Simulation summary

MoHfZrSi6 (space group P2, monoclinic) / DFT (PBEsol) / mean distance d_avg of the 10 nearest atoms from the Hf site 2.743 Å
HfMoS4 (space group P-6m2) / revTPSS (remark: doubtful) / DOS within ~0.2 eV of EF 0.150 states/eV per atom
BiRbCs2F6 (space group Fm-3m, cubic) / AM05 / volume per atom 24 Å^3/atom; vs measured: volume 22.96 Å³/atom (diffraction)
TlAlTe2 (space group I4/mcm) / DFT (LDA) / Voigt–Reuss–Hill shear modulus 18.31 GPa / Hill-averaged Young's modulus 46.27 GPa / c11 47.22 GPa / c12 22.54 GPa / c13 20.20 GPa